Calculated properties

Task: estimate the AM05 result for HfCo₂Ga [#225] (-3% uniaxial deformation along [111], cell otherwise fixed).
Answer: computed band gap 0.00 eV

Task: estimate the r²SCAN0 result for Na₂GaAlO₄ [#82].
Answer: computed band gap 6.38 eV

Q: What does HSE06 give for TaRu₂Ti [#225]?
A: The computed band gap is 0.00 eV.

Q: What does LDA give for NbMo2Se2Te4 [P3m1] (at 1.5 GPa)?
A: The computed band gap is 0.00 eV.

Q: What does LDA give for TaNbW₁₀ [#2]?
A: The computed band gap is 0.00 eV.

Q: What does AM05 give for In₃GaAl₂N₆ [#156] (ε_biax = -1.2% in the (0001) plane)?
A: The computed band gap is 0.46 eV.

Q: What does HSE06 give for YMoN₃ [#40]?
A: The computed band gap is 2.00 eV.

Task: estimate the HSE06 result for Hf₆NiGe₂ [#189].
Answer: computed band gap 0.00 eV

Task: estimate the HSE06 result for Ba₂CdB₂O₆ [#12] (+1% [010] uniaxial strain).
Answer: computed band gap 5.07 eV

Task: estimate the HISS result for W₂TiSiC₄ [#156].
Answer: computed band gap 0.00 eV

Task: estimate the PBEsol result for PdCu4Sb [F-43m] (at 8 GPa).
Answer: computed band gap 0.00 eV

Q: What does HSE06 give for ScHf2Ir3 [P4/mmm]?
A: The computed band gap is 0.00 eV.

Q: What does HSE06 give for NaBeAs [#129]?
A: The computed band gap is 1.97 eV.

Q: What does HSE06 give for HAlO₂ [#160]?
A: The computed band gap is 7.84 eV.

Task: estimate the HSE06+D3(BJ) result for 1T-hafnium(IV) selenide [#164] (-0.5% [112̄0] uniaxial strain).
Answer: computed band gap 1.09 eV
Experimentally, unstrained HfSe2 (CdI2 type, P-3m1) has a band gap of 1.13 eV (indirect, optical absorption).

Task: estimate the PBEsol result for BaMn2BiAs [I4mm] (remark: not the ground state).
Answer: computed band gap 0.00 eV

Task: estimate the PBEsol+DMFT result for Pt2Mo-type VNi₂ [#71] (ε_biax = -0.8% in the (010) plane).
Answer: computed band gap 0.00 eV

Task: estimate the HSE06 result for Li₇O₂I₃ [#139].
Answer: computed band gap 5.41 eV

Q: What does AM05 give for YGaOSe₂ [#129]?
A: The computed band gap is 0.80 eV.

Task: estimate the HSE06+D3 result for InCl₂I [#12].
Answer: computed band gap 3.62 eV

Q: What does PBEsol give for MgZn3O4 [P-4m2]?
A: The computed band gap is 1.13 eV.
Experimentally, Mg0.25Zn0.75O (alloy, wurtzite, P63mc) has a band gap of 3.8 eV (film, 300 K, optical absorption).

Task: estimate the MS2 result for elemental ruthenium (-1% [11̄00] uniaxial strain).
Answer: computed band gap 0.00 eV
When unstrained Ru (P63/mmc) is measured, the band gap is 0 eV (a metal, no gap).

Q: What does HSE12s give for SiGe [#115] (+1% [100] uniaxial strain)?
A: The computed band gap is 0.85 eV.
In the lab, Si0.5Ge0.5 (alloy, amorphous) shows an optical gap of 1.43 eV (film, hydrogenated a-Si,Ge:H, about 50 at.% Ge, magnetron sputtered, Tauc plot).

Q: What does LDA give for In₃GaAs₃Sb [#160]?
A: The computed band gap is 0.00 eV.